Crystal	Symmetry	System	Theory	Remark	Result	experiment
CS2	Cmce	under 4 GPa	rVV10	without LO-TO splitting	highest optical phonon frequency at Γ 1516 1/cm	CS2 (Cmce) at ambient pressure: highest zone-centre phonon = 1530 cm⁻¹ (ATR infrared)
LaRu2Si (lanthanum ruthenium silicide)	Cmcm	under 8 GPa	r²SCAN	-	first-shell Si bond distance (max.) 2.433 Å; volume change -4.983 %	-
VNiSi3	P2/m	on the lattice of HfNiSi3	GGA-PBEsol	-	magnetization M 0.3 μB/atom	-
Mg4La4N4SO3	Cm	+4.5% (001) biaxial strain, out-of-plane dimension fixed	HSE	doubtful: two programs disagree under PBEsol	strain energy 38.14 meV/atom	-
half-Heusler MnPtSn	F-43m	-	MACE-MPA-0 (machine-learned potential)	-	bulk elastic modulus 103 GPa	-
CaMgLa2O5 (calcium magnesium lanthanum oxide)	Immm	-	rSCAN	-	E_form -3.3 eV per atom	-
AgSnGe2Te4	P2/m	+0.75% axial strain in the [010] direction	r²SCAN	-	first-shell Te bond distance (max.) 3.077 Å	-
InAlTe3 (indium aluminum telluride)	Pm-3m	-	GGA-PBEsol	doubtful	average DOS within approximately ±0.2 eV of the Fermi level 0.529 states/eV per atom	-
Sr2NiPt3Si4 (strontium nickel platinum silicide)	P-4m2	-	PET-OMat-S (machine-learned potential)	-	elastic constant C44 49.05 GPa; Poisson's ratio (Voigt–Reuss–Hill average) 0.356; longitudinal sound velocity v_l (polycrystalline) 4.306 km s⁻¹; transverse elastic wave velocity in the polycrystal 2.034 km s⁻¹; Debye temperature from elastic constants 259.0 K	-
SrAl2SnO6	P-3m1	-	r²SCAN+D3(BJ)	-	elastic constant C33 312.0 GPa; elastic constant C44 101.8 GPa; Poisson's ratio (Voigt–Reuss–Hill average) 0.337	-
BeCu2GeS4	I-4	-	r²SCAN	-	effective mass of electrons 0.43 m0	-
ordered Ga0.5In1.5NSb	Pm	+2.4% axial strain in the [001] direction	r²SCAN	doubtful: the average over energy may be far from the value at the Fermi level itself, and can even change the other way	average DOS within approximately ±0.2 eV of the Fermi level 0.312 states/eV per atom	-
CdSnO3 (cadmium tin oxide)	R3c	100% unlike-species pairs, R3 ordering	SevenNet-l3i5 (machine-learned potential)	-	configurational energy relative to the ordered R-3 structure containing 25% unlike pairs 32.67 meV/atom	-
Sc4CP2	I4/mmm	-	PET-OMat-S (machine-learned potential)	-	E_form -1.0 eV per atom	-
ordered Hg0.25Mg0.75S0.25Te0.75	R3m	-	WC	-	calculated band gap 0.7 eV	-
WCr2PtN	P4/mmm	-	GGA-PBEsol	-	transverse elastic wave velocity in the polycrystal 3.334 km s⁻¹; Debye temperature from elastic constants 483.2 K	-
Pt3AgCu4	Pmm2	-	SevenNet-l3i5 (machine-learned potential)	-	E_form -0.1 eV per atom	-
Nb2W2CN2	C2	C2 order	r²SCAN+SOC	doubtful: it includes the strain energy of another functional's geometry	E − E(Imm2 ordering) -13.98 meV/atom	-
Nb-Mo-Al-Co compound Nb2MoAl7Co	Cm	-	vdW-DF2	-	average DOS within approximately ±0.4 eV of the Fermi level 0.500 states/eV per atom	-
K2InH5 (potassium indium hydride)	P4/mmm	-	r²SCAN	-	elastic constant C33 62.29 GPa; elastic constant C44 10.13 GPa; Poisson's ratio (Voigt–Reuss–Hill average) 0.249; longitudinal sound velocity v_l (polycrystalline) 3.743 km s⁻¹; transverse elastic wave velocity in the polycrystal 2.163 km s⁻¹; Debye temperature from elastic constants 275.1 K	-
AlBNAs	P3m1	-	revTPSS	-	average DOS within approximately ±0.4 eV of the Fermi level 0.132 states/eV per atom	-
brookite TiO2	Pbca	biaxially strained by +0.75% in the (001) plane	GFN1-xTB (tight binding)	-	reciprocal of the direction-averaged inverse hole effective mass 3.045 m0; strain energy 0.949 meV/atom; average in-plane stress (tensile positive) 2.032 GPa	unstrained TiO2 (anatase, I41/amd): hole mass = 0.8 m_e
YLuAu6	Pmm2	-0.75% uniaxial strain along [001]	r²SCAN-L	-	average DOS within approximately ±0.2 eV of the Fermi level 0.334 states/eV per atom	-
Ba2MgSe2F2	P-4m2	in the unit cell of Ba2CdSe2F2	HSE	-	calculated band gap 3.5 eV	-
2H-SiC	P63mc	started as wurtzite	HSE	-	calculated minimum direct band gap 5.060 eV	SiC (3C, F-43m): smallest direct gap = 6.0 eV (298 K)
BiGa3N4 (bismuth gallium nitride)	Pmm2	-	GFN1-xTB (tight binding)	without LO-TO splitting	highest optical phonon frequency at Γ 515 1/cm	-
Nb-Mn-Mo compound NbMn4Mo5	P4/mmm	-	PET-OMat-S (machine-learned potential)	-	bulk elastic modulus 168 GPa	-
β-InSe	P63/mmc	-	SevenNet-l3i5+D3(BJ) (machine-learned potential)	without LO-TO splitting	highest optical phonon frequency at Γ 215 1/cm	highest zone-centre phonon = 227 cm⁻¹ (micro-Raman at room temperature)
In-Sc-Pt-Ga compound InScPt2Ga2	P-3m1	-	WC	-	average DOS within approximately ±0.2 eV of the Fermi level 0.457 states/eV per atom	-
Ta2W3N5 (tantalum tungsten nitride)	Amm2	under 10 GPa	PET-OMat-S (machine-learned potential)	-	volume 10 A^3/atom	-
AgAlGeS4	C2	-	PET-MAD-S 1.6 (machine-learned potential)	-	E_form -0.7 eV per atom	-
Hg2MgSTe2	I-4m2	biaxially strained by -1% in the (110) plane	GGA-PBEsol	-	volume 31 A^3/atom	-